First-principles data

| compound | space group | case | method | remark | result | measured |
|---|---|---|---|---|---|---|
| zinc-blende CuO | - | - | GGA-PBEsol | doubtful; without LO-TO splitting | highest optical phonon frequency at Γ 330 cm⁻¹ | CuO (monoclinic (tenorite), C2/c): highest zone-centre phonon 625 cm⁻¹ (powder, 300 K, Raman spectroscopy) |
| rhombohedral LiCuBi₂S₆ | R3, no. 146 | - | r²SCAN | - | N(E) within ~0.2 eV of EF 0.635 states/eV per atom | - |
| Li4InGe | P-6m2 | - | GGA-PBEsol | doubtful: it includes the strain energy of another functional's geometry | E_form -0.24 eV atom⁻¹ | - |
| rhombohedral CuAlSSe | R3m, no. 160 | - | GGA-PBE | - | V/N 21.0 A^3/atom | - |
| BiSb₃Se₆ | - | atomically thin sheet | AM05 | - | calculated electronic band gap 0.57 eV | - |
| monoclinic ordered Zr₀.₂₅Ti₀.₇₅O₂ | Cm, no. 8 | +1% biaxial strain parallel to (010) | GGA-PBEsol | - | directionally averaged hole effective mass (harmonic mean) 3.110 m₀; E_strained − E_unstrained 1.999 meV per atom; direction-averaged in-plane stress σip (positive for tension) 2.696 GPa | - |
| rhombohedral ordered AlP₀.₅As₀.₅ | R3m, no. 160 | - | GGA-PBEsol | - | elastic stiffness c13 42.17 GPa; elastic stiffness c33 153.4 GPa; elastic stiffness c44 37.43 GPa; Poisson's ratio (Voigt–Reuss–Hill average) 0.272; Vickers hardness (empirical model) 6.421 GPa; longitudinal wave velocity of the polycrystalline aggregate 6.660 km s⁻¹ | - |
| 2H-Si | - | - | GW (G0W0@LDA) | - | calculated Eg (direct) 1.559 eV | Si (phase not stated): smallest direct gap 3.4 eV (4 K) |
| CaLaAlO4 | I4mm | on the lattice of SrLaAlO4 | HSE06@PBE | - | calculated Eg (direct) 5.396 eV | - |
| orthorhombic HI | Cmc2₁, no. 36 | - | HSE06@PBE | - | calculated Eg (direct) 4.783 eV | - |
| NaCl-type LaTe | - | - | GGA-PBE | - | elastic stiffness c44 8.71 GPa; Poisson's ratio (Voigt–Reuss–Hill average) 0.324 | - |
| rhombohedral Ge₂ZrSnO₆ | R3m, no. 160 | - | PBE0@PBE | - | calculated electronic band gap 4.38 eV | - |
| HfSnS₂Se₂ | - | atomically thin sheet, uniaxial ε = +1.5% along the shortest lattice translation | GGA-PBEsol | doubtful | E_vac − EF 5.91 eV | - |
| trigonal ordered Cd₀.₂₅Zn₀.₇₅Te | P3m1, no. 156 | +1.2% biaxial strain parallel to (0001) | GGA-PBEsol | without LO-TO splitting | highest optical phonon frequency at Γ 190 cm⁻¹ | - |
| cubic CsRbZrCl₆ | F-43m, no. 216 | - | GGA-PBEsol | doubtful | me* 1.93 m₀ | - |
| TlGaS₂ | - | atomically thin sheet, biaxially strained in plane by +2% | r²SCAN | doubtful | electron affinity (EA) 5.59 eV | - |
| monoclinic TiTaSe₂Te₂ | Pm, no. 6 | - | MACE-MPA-0 (machine-learned potential) | - | lowest zone-center optical phonon frequency (negative if imaginary) 65.25 cm⁻¹ | - |
| TaVMo₂Se₈ | - | atomically thin sheet | GGA-PBE | - | E_vac − EF 5.42 eV | - |
| hexagonal Hf₃Ru₂ | P6₃/m, no. 176 | - | GGA-PBE | - | Hill-averaged shear modulus GH 32.42 GPa; Young's modulus E in the Hill approximation 90.56 GPa; elastic stiffness c11 184.4 GPa; elastic stiffness c12 136.1 GPa; elastic stiffness c13 111.4 GPa; elastic stiffness c33 228.2 GPa | - |
| monoclinic HfCo₂NiSi₄ | Pm, no. 6 | - | GGA-PBE | - | mean distance d_avg of the 13 nearest atoms from the Ni site 2.791 angstrom | - |
| tetragonal PdNi₉Al₂ | P4/mmm, no. 123 | -3% biaxial strain parallel to (001) | EAM (force field) | - | V/N 11.8 A^3/atom | - |
| tetragonal HfNb₄N₅ | I4/m, no. 87 | - | GGA-PBE | - | cell length a 7.097 angstrom; lattice parameter c 4.384 angstrom; density 9.328 g/cc; mean distance to the closest neighbouring atom 2.184 angstrom; minimum distance from N to its nearest neighbors 2.183 angstrom; longest N bond length in the first coordination shell 2.354 angstrom | - |
| PbSe | - | atomically thin sheet | HSE03 | - | calculated electronic band gap 1.56 eV | - |
| tetragonal CuGe₂ | I4/mcm, no. 140 | initial space group Fmmm, No. 69 | PET-OMat-S (machine-learned potential) | - | V/N 16.3 A^3/atom | - |
| monoclinic InGaScAlO₆ | Cm, no. 8 | - | PET-MAD-S 1.6 (machine-learned potential) | - | V/N 11.8 A^3/atom | - |
| trigonal MoSSe | P-3m1, no. 164 | - | PET-OMat-S+D3(BJ) (machine-learned potential) | - | Hill-averaged shear modulus GH 33.54 GPa; Young's modulus E in the Hill approximation 83.76 GPa; elastic stiffness c11 189.3 GPa; elastic stiffness c12 49.50 GPa; elastic stiffness c13 14.28 GPa; elastic stiffness c33 58.14 GPa | - |
| Bi₃AsSeSTe₄ | - | atomically thin sheet | DFT-LDA | doubtful | valence band maximum below the vacuum level 5.34 eV | - |
| monoclinic Sr₂InSbN₄ | C2/m, no. 12 | +1.5% biaxial strain parallel to (001) | PET-OMat-S (machine-learned potential) | - | V/N 15.1 A^3/atom | - |
| LiAgF2 | Pmn21 | - | HSE06@PBE | - | calculated Eg (direct) 3.402 eV | - |
| rhombohedral ordered CdIn₁.₅Ga₀.₅O₄ | R-3m, no. 166 | -0.8% biaxial strain parallel to (0001) | GGA-PBE | - | E_strained − E_unstrained 1.738 meV per atom; direction-averaged in-plane stress σip (positive for tension) -1.979 GPa | - |
| hexagonal TaS₂ | P6₃/mmc, no. 194 | using the TaSe₂ cell parameters | r2SCAN+D3(BJ) | - | N(E) within ~0.2 eV of EF 0.814 states/eV per atom | - |
| monoclinic ordered Sn₀.₅Ge₀.₄Si₀.₁ | Cm, no. 8 | under uniaxial strain of +1% in the [010] direction | DFT-LDA | - | N(E) within ~0.2 eV of EF 0.076 states/eV per atom; E_strained − E_unstrained 0.789 meV per atom; uniaxial stress σ (positive in tension) 0.923 GPa | - |